When C8H10Br2MnN4O2 (C2/c, no. 15) is calculated with r2SCAN+rVV10 and HSE06, the frequency of the strongest IR mode is 3640 1/cm, the maximum IR mode intensity is 1543 km/mol, the total IR intensity is 6797 km/mol and the wavenumber of the highest-lying longitudinal polar phonon is 3659 1/cm. We ran r2SCAN+U on Ca1 Ni1 O7 P2 (P-1, no. 2) and found that its Ca root mean square displacement (1D RMSD) at 298 K is 0.097 Å, its Ni root mean square displacement (1D RMSD) at 298 K is 0.077 Å, its P root mean square displacement (1D RMSD) at 298 K is 0.069 Å and its O root mean square displacement (1D RMSD) at 298 K is 0.089 Å. When Bi1 In2 Te4 (P4/nnc, no. 126) is calculated with r2SCAN+SOC (remark: The undoped crystal's own electrons and holes change the coefficient by 10 μV/K or more up to 10¹⁸ per cm³ at 900 K, and the second set's often at heavier doping and lower temperature too. Those values hang on the gap, and on giving electrons and holes the same relaxation time. r2SCAN usually makes a gap too narrow. HSE06 gives these bands a gap of 1.17 eV), the intrinsic σ/τ along the a axis at 600 K is 0.0016 ×10¹⁸ per Ω m s, the intrinsic σ/τ along the a axis at 900 K is 0.046 ×10¹⁸ per Ω m s, the intrinsic σ/τ along c at 600 K is 0.00022 ×10¹⁸ per Ω m s and the intrinsic σ/τ along c at 900 K is 0.0074 ×10¹⁸ per Ω m s. When holes in In3SbS6 (P21/m) is calculated with r2SCAN+SOC, the S (300 K, doping 1e+18 cm⁻³) is 624 μV/K, the S (300 K, doping 1e+19 cm⁻³) is 426 μV/K, the S (300 K, doping 1e+20 cm⁻³) is 229 μV/K and the S (300 K, doping 1e+21 cm⁻³) is 68 μV/K. We ran r2SCAN+SOC on electrons as charge carriers in schafarzikite-type zinc antimonite and found that its S (900 K, doping 1e+18 cm⁻³) is -750 μV/K, its S (900 K, doping 1e+19 cm⁻³) is -551 μV/K, its S (900 K, doping 1e+20 cm⁻³) is -354 μV/K and its S (900 K, doping 1e+21 cm⁻³) is -160 μV/K. When electrons in Mg2Zn3SeS4 (I-4m2) is calculated with r2SCAN+SOC, the S (600 K, doping 1e+18 cm⁻³) is -392 μV/K, the S (600 K, doping 1e+19 cm⁻³) is -203 μV/K and the S (600 K, doping 1e+20 cm⁻³) is -66 μV/K. We ran HSE06+SOC on holes in CsHS2O7 (P-1) (remark: The holes are so heavy that they may hop rather than move in bands, which the calculation assumes) and found that its S (300 K, doping 1e+18 cm⁻³) is 744 μV/K, its S (300 K, doping 1e+19 cm⁻³) is 545 μV/K, its S (300 K, doping 1e+20 cm⁻³) is 346 μV/K and its S (300 K, doping 1e+21 cm⁻³) is 146 μV/K. When LiSrC3O3N3 (C2/c) (at 300 K) is calculated with DFT-r2SCAN, the median mean free path (MFP) of heat-conducting phonons is 15 nm, the median phonon group velocity (heat-carrying modes) is 2.8 km s⁻¹ and the thermal-conductivity-weighted median phonon lifetime is 4.4 ps. We ran r2SCAN+rVV10 and HSE06 on Ba5 Fe4 S11 (Pmn21, no. 31) and found that its frequency of the strongest IR mode is 354 1/cm, its maximum IR mode intensity is 845 km/mol, its total IR intensity is 6622 km/mol and its wavenumber of the highest-lying longitudinal polar phonon is 416 1/cm. We ran r2SCAN+rVV10 on Fr2PdCl6 (Fm-3m) and found that its mean atomic volume is 30.3 Å^3/atom. When Fe2AlB2 MAB phase is calculated with DFT-r2SCAN, the net magnetization is 0.60 μ_B/atom. In the lab, it shows a saturation moment per atom of 0.48 μB (2 K, saturation magnetisation). When O9 Sr3 W2 (R-3c, no. 167) is calculated with DFT-r2SCAN (remark: has imaginary modes; without LO-TO splitting), the highest Γ-point phonon frequency is 881 1/cm.